| compound | space group | system | measured | theory | remark | result |
|---|---|---|---|---|---|---|
| Fe7Pd | Pmmm | - | - | DFT-PBEsol | - | density 8.822 g/cm³; mean distance to the nearest neighbour 2.436 Å; lattice constant a 2.857 Å; lattice constant b 4.066 Å; lattice constant c 8.059 Å; mean distance from the Pd site to its 14 nearest neighbours 2.670 Å |
| HfTe2 | P6_3mc, #186 | +1.6% equibiaxial strain in (0001) | - | rev-vdW-DF2 | - | volume 31 Å³ per atom |
| PbCd3S4 | Cm, #8 | - | - | DFT-HSE06 | doubtful: two programs disagree under PBEsol | computed band gap 2.1 eV |
| 3R-CaSi2 | - | - | - | LAK | - | density of states within about 0.2 eV of the Fermi level 0.190 states/eV per atom; mean Fermi velocity 3.793 10⁵ m/s |
| Hf3Ru4Al | R-3m, #166 | - | - | LAK | - | density of states within about 0.2 eV of the Fermi level 0.412 states/eV per atom |
| AlIn2Sb3 | Imm2, #44 | uniaxial strain ∥ [100]: +1% | - | DFT-PBEsol | - | density of states within about 0.4 eV of the Fermi level 0.348 states/eV per atom; energy relative to the unstrained cell 1.102 meV/atom; uniaxial stress, positive in tension 1.419 GPa |
| Tl2VSCl5 | I4mm | - | - | DFT-r2SCAN | - | volume 25 Å³ per atom |
| NbS | P-6m2, #187 | +2% equibiaxial strain in (10-10) | unstrained NbS (P-6m2): volume = 15.55 Å³/atom (diffraction) | HSEsol | - | volume 15 Å³ per atom |